| Formula | Space group | System | Functional | Remark | Result | experiment |
|---|---|---|---|---|---|---|
| MgZn3Se3Te | Amm2 | -1.5% biaxial strain in the (001) plane | PET-OMAD-S (machine-learned potential) | - | E_strained − E_unstrained 2.158 meV/atom; average in-plane stress (tensile positive) -0.948 GPa | - |
| Al1 Cu1 Ir1 Mg1 | F-43m | - | MACE-MPA-0 (machine-learned potential) | - | incompressibility 135 GPa | - |
| Fe1 Ir4 | I4/m | - | HSE06 | not the ground state | near-Fermi-level density of states (DOS, window half-width ≈ 0.4 eV) 0.503 states/eV per atom; spin polarization near the Fermi level -1.36 %; highest spin moment of any atom 3.633 μ_B | - |
| S1 Sc2 | P4/nmm | biaxially strained by -0.75% in the (100) plane | r2SCAN-L | - | average volume per atom 20.1 Å³ per atom | - |
| AsSeBr | P3m1 | - | LDA | - | calculated minimum direct energy gap 1.091 eV | - |
| La1 O2 Rb1 | R-3m | - | PBEsol | - | hole eff. mass (directional harmonic avg.) 1.248 mₑ | - |
| chalcopyrite AgAlS2 | - | - | rev-vdW-DF2 | - | calculated band gap 1.92 eV | band gap 3.13 eV (chalcopyrite) |
| Bi1 Co1 Te1 | Pmn21 | - | BEEF-vdW | - | heat of formation -0.05 eV/atom | - |
| ZnSc2ZrN4 | I-4 | - | PBEsol | - | incompressibility 147 GPa | - |
| Hf1 O3 Sr1 | Cmcm | biaxially strained by +3% in the (001) plane | MACE-MPA-0+D3(BJ) (machine-learned potential) | - | average volume per atom 14.1 Å³ per atom | - |
| Cr2 Mo1 N4 V1 | P3m1 | biaxially strained by +0.8% in the (0001) plane | r2SCAN | without LO-TO splitting | highest phonon wavenumber at q = 0 (without LO–TO splitting) 630 cm^-1 | - |
| monoclinic HfO2 | P21/c | - | LDA | - | calculated minimum direct energy gap 3.983 eV | smallest direct gap 5.61 eV (monoclinic, powder, 300 K, diffuse reflectance) |
| alpha-V2O5 | Pmmn | - | HSE06 | - | calculated minimum direct energy gap 3.747 eV | smallest direct gap 2.3 eV (powder, diffuse reflectance) |
| Ge1 S2 | P3121 | biaxially strained by -1.5% in the (0001) plane | HSE06 | - | average volume per atom 23.0 Å³ per atom | unstrained Ge1 S2 (I-42d): volume 22.88 Å³/atom (diffraction) |
| Rb2InSbTe4 | P2/m | - | r2SCAN | - | heat of formation -0.68 eV/atom | - |
| Ge1 O6 Sc2 Zn1 | R3 | - | SevenNet-l3i5 (machine-learned potential) | - | average volume per atom 11.6 Å³ per atom | - |
| ordered Mg0.8Hg0.2S0.2Se0.8 | R3m | - | HSE06 | - | heat of formation -1.21 eV/atom | - |
| Cd4ZnS3Te2 | R3m | - | PBEsol | - | calculated band gap 0.00 eV | - |
| Mo1 Ni2 Ru1 | I4/mmm | - | PBEsol | - | elastic Debye temperature θD 483.4 K | - |
| Ga1 Sn2 Ti6 | P-62m | - | r2SCAN | - | ρab (phonon-limited, 300 K) 134.8 μΩ cm; ρc (phonon-limited, 300 K) 25.69 μΩ cm; λe-ph 0.324; electronic mean free path ℓ at 300 K 3.975 nm | - |
| zinc-blende BeSe | F-43m | - | PBEsol | - | highest Γ-point phonon frequency of the simulation cell 610.3 cm^-1 | - |
| B3 N2 P1 | I-4m2 | pressure: 6 GPa | PBEsol | - | average volume per atom 7.4 Å³ per atom | - |
| BaCa2F6 | Immm | on the lattice of BaPb2F6 | r2SCAN | - | lowest optical phonon frequency at Γ (imaginary shown as negative) -35.10 cm^-1; orientationally averaged electronic relative permittivity εr,∞ 2.128; static refractive index n(0) averaged over directions 1.459 | - |
| ordered Cd0.4Zn0.6S0.4Se0.6 | Imm2 | -2.25% uniaxial strain parallel to [010] | Stillinger-Weber (force field) | - | average volume per atom 23.2 Å³ per atom | - |